With r2SCAN, we obtain for a (001)-oriented surface of PoO2 [Pbca] a surface energy of 0.5 J/m².

With r2SCAN, we obtain for a (100)-oriented surface of B1 TiC (remark: on (100), O next to Ti, H to C and Ti) a barrier to splitting adsorbed H2O in r2SCAN of 0.54 eV and a transition-state energy for splitting H2O in r2SCAN of -0.03 eV.

Calculations on Cd6SnO8 [Fm-3m] with r2SCAN yield a volume of 14 Å³ per atom.

With r2SCAN, we obtain for a neutral O vacancy in KV4O10 [Cmcm] a change of the net moment by a vacancy of 0.93 μB.

With r2SCAN, we obtain for a dilute Cd solute in Pt15CdSi8 [I-4m2] (remark: with the Cd on Si) a heat of solution of the dopant of 0.37 eV, a heat of solution of the dopant at saturation of 1.00 eV, a change of volume by one atom of the dopant of 10.2 Å³ and a binding energy of the dopant with a vacancy of -0.21 eV.

With r2SCAN, we obtain for a (122)-oriented surface of Ti3WMo2B4 [Amm2] a surface energy of 3.0 J/m².

With r2SCAN, we obtain for interstitial O in Zr3Al3C5 [P63/mmc] a volume that one added O atom takes up of 8.7 Å³ and a change of the cell's net moment with one O atom added of 0.00 μB.

With r2SCAN, we obtain for ZnMn4S8 [R-3m] a volume of 19 Å³ per atom.

With HSE06, we obtain for Ag2VO2(AsO4) [P-1] a theoretical least direct gap of 2.94 eV and a theoretical band gap with spin-orbit coupling of 2.86 eV.

With the study of adsorption in HSE06 (starting from r2SCAN's structures), we obtain for a (011)-oriented surface of Th2Ni5Rh5 [Pmmm] an adsorption energy of N by HSE06 of -0.38 eV, an adsorption energy of O by HSE06 of -1.53 eV and an adsorption energy of N less that of O by HSE06 of 1.152 eV.

With r2SCAN+rVV10, we obtain for HgAs2 [P-3m1] a formation energy of 0.0 eV per atom.

Calculations on γ2-CoZn13 with r2SCAN yield a magnetic moment of 0.0 μB per atom.

With optB86b-vdW, we obtain for antiperovskite Mn3GaC a density of 7.54 g/cm³ and a states at Fermi level of 0.68 per eV per atom.

Calculations on YZrN2 [R-3m] with r2SCAN yield a density of 6.57 g/cm³, an energy above competing phases of -7 meV/atom, a cohesive energy of 6.82 eV/atom and a states at Fermi level of 0.23 per eV per atom.

Calculations on Mg16Hf7TaO32 [C2/m] with r2SCAN (remark: the magnetic order is undecided) yield a magnetic moment of 0.0 μB per atom.

Calculations on a (01-11)-oriented surface of FeGa35N36 [P3m1] with r2SCAN yield a surface energy of 2.8 J/m².

Calculations on a (11-2)-oriented surface of CaInF5 [C2/c] with r2SCAN yield an adsorption energy of CO by the try's functional of -0.435 eV and a length of the adsorbed CO's bond of 1.120 Å.

With r2SCAN+rVV10, we obtain for CaAgZn [C2/m] a volume of 21 Å³ per atom.

With r2SCAN+rVV10, we obtain for a (100)-oriented surface of BiSc8S4 [I4/m] a surface energy of 1.1 J/m².

Calculations on a (001)-oriented surface of NaPr2MnTi2O9 [P1] with r2SCAN+U yield an adsorption energy of H on an anion of -1.13 eV.

Calculations on Zr3PbC2 [P63/mmc] with r2SCAN yield a mean surface energy of the equilibrium shape of 1.77 J/m², a share of the equilibrium shape on its main form of face of 38 %, a flatness of the equilibrium shape of 1.03, an elongation of the equilibrium shape of 1, a sphericity of the equilibrium shape of 0.93 and a formation energy of a 5 nm particle of -0.656 eV per atom.

Calculations on Mg16HfTi7O32 [C2] with r2SCANh yield a theoretical band gap with spin-orbit coupling of 4.95 eV, a density of 3.90 g/cm³ and an energy above competing phases of 13 meV/atom.

With r2SCAN, we obtain for KZnGaF6 [P312] a density of 3.52 g/cm³, an energy above competing phases of 2 meV/atom and a cohesive energy of 4.04 eV/atom.

With r2SCAN, we obtain for a dilute Rh solute in Zr7N8 [P-1] a heat of solution of Rh of 1.91 eV, a heat of solution of Rh at saturation of 2.31 eV and a change of volume by one atom of Rh of 0.7 Å³.

With HSE06, we obtain for NbSb2 [C2/m] a volume of 22 Å³ per atom. Experiment gives it a volume of 22.25 Å³/atom (130 K, diffraction).

Calculations on YRhIn5 [P4/mmm] with r2SCAN yield a volume of 23 Å³ per atom.

With r2SCAN, we obtain for CaAu2Si [Cmcm] a magnetic moment of 0.0 μB per atom.

With r2SCAN+rVV10, we obtain for Rh3Te8 [R-3] a shear modulus of 50 GPa and a Young's modulus of 121 GPa.

With r2SCAN, we obtain for CsCl-type YIr an elongation of the equilibrium shape of 1, a flatness of the equilibrium shape of 1, a mean surface energy of the equilibrium shape of 1.60 J/m², a formation energy of a 5 nm particle of -0.613 eV per atom and a sphericity of the equilibrium shape of 0.96.

With r2SCAN+rVV10, we obtain for HfTi2Ge [P42/n] (ISPIN = 1) a density of 8.08 g/cm³, a cohesive energy of 5.63 eV/atom and a states at Fermi level of 0.994 per eV per atom.

Calculations on NaEuHg6 [P-6m2] with r2SCAN yield a largest atomic moment of 6.90 μB, a magnetisation of 0.42 T, a size of the spin polarisation at Fermi level of 10 % and a lead of parallel spins over the best other order of 5 meV per magnetic atom.

Calculations on Sr2Ca2As2O [I4/mmm] with r2SCAN+rVV10 yield a density of 4.12 g/cm³, an energy above competing phases of -82 meV/atom and a cohesive energy of 4.48 eV/atom.